Simulation summary

Compound	Symmetry	Case	Functional	Result	measured
2H-NbSe₂	-	-	rVV10	volume 23.1 Å^3/atom	volume 21.44 Å³/atom (diffraction)
Nb3GeO6	P6322	+1.6% biaxial strain in the (0001) plane, other dimensions held	optPBE-vdW	DOS within ~0.4 eV of E_F 0.456 states/eV per atom; strain energy 8.407 meV per atom; mean in-plane stress σ_∥ (positive = tensile) 6.460 GPa	-